Task: estimate the PBE0@PBE result for monoclinic gallium aluminum arsenide GaAl5As6 in Pm.
Answer: calculated Eg 2.7 eV

Q: What does revPBE give for trigonal AlGaNAs in P3m1?
A: The calculated Eg is 0.0 eV.

Task: estimate the HSE06@PBE result for tetragonal HfO2 (biaxially strained by -1% in the (001) plane).
Answer: calculated Eg 6.4 eV
Experiment gives unstrained HfO2 (phase not stated) a band gap of 5.8 eV (approximate).

Q: What does GW (G₀W₀@PBEsol) give for SnHfO4 in Cmmm?
A: The calculated Eg is 3.7 eV.

Task: estimate the HSE06@PBE result for cubic double perovskite NbYBa2O6.
Answer: calculated Eg 4.9 eV
In experiments on NbYBa2O6 (Fm-3m), the band gap is 3.8 eV (powder, diffuse reflectance).

Q: What does HSE06@PBE give for rhombohedral BP in R-3m?
A: The calculated Eg is 1.4 eV.
In the lab, BP (F-43m) shows a band gap of 2.0 eV (298 K).

Q: What does PBE give for tetragonal ZrHfGe2O8 in I-4 ((001)-plane biaxial strain: +1.6%, cell clamped out of plane)?
A: The calculated Eg is 3.6 eV.

Task: estimate the PBEsol result for Ta3NbO10 in Pmm2 (+1% biaxial strain in the (001) plane).
Answer: calculated Eg 1.5 eV

Q: What does PBE+D3 give for SC16 GaAs (under 3 GPa pressure)?
A: The calculated Eg is 0.0 eV.
In the lab, GaAs (F-43m) at ambient pressure shows a band gap of 1.35 eV (direct).

Task: estimate the HSE06 result for orthorhombic copper aluminum oxide CuAlO2 in Pna2_1.
Answer: calculated Eg 2.1 eV

Task: estimate the revPBE+D3(BJ) result for tetragonal AuSbS2 in P4mm.
Answer: calculated Eg 0.0 eV

Q: What does PBE give for tetragonal cesium silver bismuth antimonide Cs2AgBiSb2 in P-4m2?
A: The calculated Eg is 0.0 eV.

Q: What does PBE give for cubic cesium arsenide Cs3As in Fm-3m (under 2 GPa pressure)?
A: The calculated Eg is 0.7 eV.

Q: What does rVV10 give for rhombohedral LaKNBr in R3m ((11-20)-plane biaxial strain: +1.6%, cell clamped out of plane)?
A: The calculated Eg is 1.8 eV.

Q: What does PBEsol give for orthorhombic hafnium titanium oxide HfTi3O8 in Cmmm (-1.5% strain applied along the [010] axis)?
A: The calculated Eg is 2.0 eV.

Q: What does PBE give for rhombohedral SnZn2GeO6 in R3 (biaxially strained by -2% in the (0001) plane)?
A: The calculated Eg is 1.9 eV.

Q: What does PBE give for monoclinic NiCaSi2O6 in C2/c (under uniaxial strain of +2% in the [001] direction, other dimensions fixed)?
A: The calculated Eg is 1.6 eV.

Q: What does PBE give for tetragonal tin silicide SnSi3 in P-4m2 (+1.5% strain applied along the [110] axis)?
A: The calculated Eg is 0.2 eV.

Task: estimate the MS2 result for Sc2FeO3S in P-6m2 (spins alternating (0001) planes).
Answer: calculated Eg 0.0 eV

Q: What does revPBE give for tetragonal CdSbAlS4 in I-4?
A: The calculated Eg is 1.0 eV.

Task: estimate the HSE06@PBE result for orthorhombic ZrSiO4 in Cmmm.
Answer: calculated Eg 3.3 eV
When ZrSiO4 (amorphous) is measured, the band gap is 6.0 eV.

Q: What does HSE06@PBE give for monoclinic hafnium zirconium oxide HfZrO4 in P2_1?
A: The calculated Eg is 6.1 eV.

Q: What does HSE06 give for rock-salt SnSe in Fm-3m (+1.5% uniaxial strain along [001])?
A: The calculated Eg is 0.2 eV.
Experimentally, unstrained SnSe (phase not stated) has a band gap of 0.9 eV (indirect, bulk).

Task: estimate the PBEsol result for monoclinic Cu-Pd-Co-Pt compound CuPdCo4Pt2 in P2/m.
Answer: calculated Eg 0.0 eV

Task: estimate the r2SCAN result for alpha-AlF3 in R-3c.
Answer: calculated Eg 9.1 eV
Measurements on it find a band gap of 11.0 eV (approximate value).

Task: estimate the HSE06@PBE result for rhombohedral Pb2SSe in R-3m.
Answer: calculated Eg 0.6 eV
Measurements on PbS0.5Se0.5 (alloy, Fm-3m) find a band gap of 0.33 eV (300 K).

Q: What does PBE+D3(BJ) give for trigonal tungsten molybdenum vanadium sulfide WMo2VS8 in P3m1 (biaxially strained by +1.5% in the (0001) plane)?
A: The calculated Eg is 0.0 eV.

Task: estimate the GLLB-SC result for CuPt-ordered GaInP2 in R3m (biaxially strained by +1% in the (0001) plane).
Answer: calculated Eg 1.1 eV
Experiment gives unstrained GaInP2 (CuPt-ordered, R3m) a band gap of 1.8 eV (298 K, approximate, spontaneously ordered sample).

Q: What does r2SCAN give for tetragonal TaSbO5 in I4mm (under 8 GPa pressure)?
A: The calculated Eg is 2.6 eV.

Q: What does LAK give for monoclinic iron cobalt nickel boride FeCo2NiB2 in Cm?
A: The calculated Eg is 0.0 eV.

Q: What does PBE+D3(BJ) give for orthorhombic AlB5P6 in Amm2 (under 6 GPa pressure)?
A: The calculated Eg is 0.0 eV.

Task: estimate the GW (G₀W₀@PBE) result for rhombohedral BiSbSe2Te in R3m (remark: doubtful: the gap is so narrow that the bands may be crossed or inverted).
Answer: calculated Eg 0.1 eV
In experiments on BiSbSe2Te (tetradymite solid solution, R-3m), the band gap is 0.3 eV (77 K, scanning tunneling spectroscopy).